Calculated properties

[strained cells' levels (r²SCAN, without spin-orbit coupling)] YAgCu₄O₈ (yttrium silver copper oxide) (space group I4̄, No. 82), temperature: 900, bands: hse06, carriers: electrons, doping: 19: CBM deformation potential E_def = 2.4 eV
[r²SCAN] PtS (platinum sulfide) (space group P4₂/m, No. 84): volume per atom = 17.2 A^3/atom [experiment: PtS (P42/mmc): volume 18.36 Å³/atom (diffraction)]
[Meep, on r²SCAN] BaOsIrB₂ (barium osmium iridium boride) (space group I4̄m2, No. 119): WGP ER (λ = 248 nm) = 47.5 dB, wire-grid transmission for the passed polarisation at 248 nm = 42 %
[Boltzmann equation in r²SCAN+U] Mg₉Ni₁₆O₃₂ (magnesium nickel oxide) (space group R3, No. 146), temperature: 300: mean relative phonon linewidth at 300 K (r2SCAN+U) = 1.2 %, relative coherence contribution to the lattice thermal conductivity at 300 K (r2SCAN+U) = 10 %
[Boltzmann equation in PET-MAD, on a structure that the potential relaxed and DFT didn't] delafossite CuScO2 (space group R-3m), temperature: 300: average κL at 300 K (MLIP, BTE) = 24.66 W/m·K, lattice contribution to the thermal conductivity at 300 K, maximum over all directions (Boltzmann transport, machine-learnt potential) = 36.19 W/m·K, LTC in the most thermally resistive direction at 300 K from the phonon Boltzmann equation with MLIP force constants = 18.90 W/m·K, κph anisotropy ratio (max/min, 300 K, MLFF + BTE) = 1.91, MLIP-BTE average κ_lat at 300 K with no isotope scattering = 25.23 W/m·K, avg. phonon linewidth/frequency (300 K, BTE, ML potential) = 1.50 %
[ensemble Monte Carlo (on r²SCAN's valleys corrected by HSE06)] γ-GeMg₂O₄, bands: hse06, direction: fastest, kelvin: 300, field: 100, length: 50: transient electron drift velocity averaged over the initial 50 nm at 100 kV/cm = 1.12 10⁷ cm/s, MC-simulated electron mobility μn along the applied field = 290 cm² V⁻¹ s⁻¹
[r²SCAN+rVV10] Mn₂STe (space group Pmn2₁, No. 31): modulus of elasticity in shear = 13 GPa, modulus of elasticity in tension = 36 GPa
[r²SCAN] In4Ge4Si4AsP3 (space group Cm): optical dielectric constant calculated with r2SCAN = 12.13
[r²SCAN] ilmenite-type MgO₃Sn: formation energy = -2.31 eV atom⁻¹
[r²SCAN+D4] C₇H₁₀BN₃ (space group Cc, No. 9): crystallographic density Dx = 1.20 g cm⁻³
[r²SCAN+rVV10] InAlP₂ (indium aluminum phosphide) (space group I4̄2d, No. 122): crystallographic density Dx = 3.72 g cm⁻³, formation energy with respect to competing phases = -2 meV atom⁻¹, E_coh per atom = 3.91 eV atom⁻¹
[r²SCAN] Ta₄CrSi₃ (tantalum chromium silicide) (space group I4/mcm, No. 140): formation energy = -0.58 eV atom⁻¹
[r²SCAN] Zr₈Tc intermetallic (space group C2/m, No. 12): r2SCAN pairing gap variation over the Fermi surface, with spin-orbit correction if any = 26 %, clean-limit London penetration depth (r2SCAN, with any spin-orbit correction) = 88 nm, superconducting coherence length in the clean limit = 36 nm, r2SCAN λ⟨ω²⟩ with spin-orbit correction where applied = 191 meV², logarithmic average phonon frequency ω_log in r2SCAN, including any spin-orbit correction = 13.5 meV
[r²SCAN] Zr₃BeB₅ (zirconium beryllium boride) (space group P6̄m2, No. 187), (101̄3) face: surface energy = 2.77 J/m^2
[r²SCAN+rVV10] Pb2PoTe (space group R-3m): volume per atom = 35.2 A^3/atom
[HSEsol] CaGeLi₂SnTe₄ (space group Cm, No. 8): calculated direct gap Eg^dir = 1.18 eV, calculated E_gap with SO coupling = 1.04 eV, crystallographic density Dx = 5.14 g cm⁻³, formation energy with respect to competing phases = 50 meV atom⁻¹
[r²SCAN+U] K₄Cu₂O₃ (potassium copper oxide) (space group P1̄, No. 2): volume per atom = 21.7 A^3/atom
[LDA] YB (yttrium boride) (space group P6₃/mmc, No. 194): modulus of elasticity in shear = 43 GPa, modulus of elasticity in tension = 110 GPa
[r²SCAN] Gd9Ti6NbO28 (space group P1): crystallographic density Dx = 6.77 g cm⁻³, formation energy with respect to competing phases = 30 meV atom⁻¹, E_coh per atom = 6.98 eV atom⁻¹
[r²SCAN] Sc₃CuAl₇Ge (scandium copper aluminum germanide) (space group Pmmm, No. 47), (113) face: WF = 4.23 eV
[r²SCAN+D4] Sb4O5F2 (space group P21/c): crystallographic density Dx = 5.08 g cm⁻³, formation energy with respect to competing phases = 39 meV atom⁻¹
[isotropic Eliashberg theory in r²SCAN] Cu₄Sn₃Ge (copper tin germanide) (space group P6̄m2, No. 187): isotropic Migdal–Eliashberg critical temperature = 0.4 K
[perturbation theory (r²SCAN)] rutile SnO2 (space group P42/mnm): ε_inf specified in the AMSET settings = 4.1
[r²SCAN] AuBiCu₂MgPd (space group Cm, No. 8): crystallographic density Dx = 10.81 g cm⁻³, formation energy with respect to competing phases = 140 meV atom⁻¹, E_coh per atom = 3.37 eV atom⁻¹, density of states at the Fermi energy = 0.164 per eV per atom
[r²SCAN+rVV10] defect chalcopyrite In₂Te₄Zn: bulk modulus K = 32 GPa
[r²SCAN] Ir₄OsPtSb₆Ta₃Y₃ (space group P6̄2m, No. 189), (101̄2) face: surface energy = 1.00 J/m^2
[r²SCAN+rVV10] BaBr₂O₆ (space group Pa3̄, No. 205): calculated band gap Eg = 3.65 eV
[r²SCAN] V₂C (vanadium carbide) (space group Pnma, No. 62), (211) face: WF = 4.61 eV
[r²SCAN, without spin-orbit coupling, at 300 K] LiGaO₂ (lithium gallium oxide) (space group Cm, No. 8): electron density-of-states effective mass = 0.61 m₀, hole DOS mass = 2.29 m₀
[HSE] SmAcBe₂O₅ (samarium actinium beryllium oxide) (space group C2, No. 5) (remark: 4f levels left out): calculated direct gap Eg^dir = 5.49 eV, calculated E_gap with SO coupling = 5.27 eV
[r²SCAN] As₂GaKSeSi₃Zn (space group P3m1, No. 156): total magnetic moment per atom = 0.00 Bohr magnetons per atom
[r²SCAN+D3] S₈SeTa₃ (space group P2₁/m, No. 11), (203) face: surface energy = 0.28 J/m^2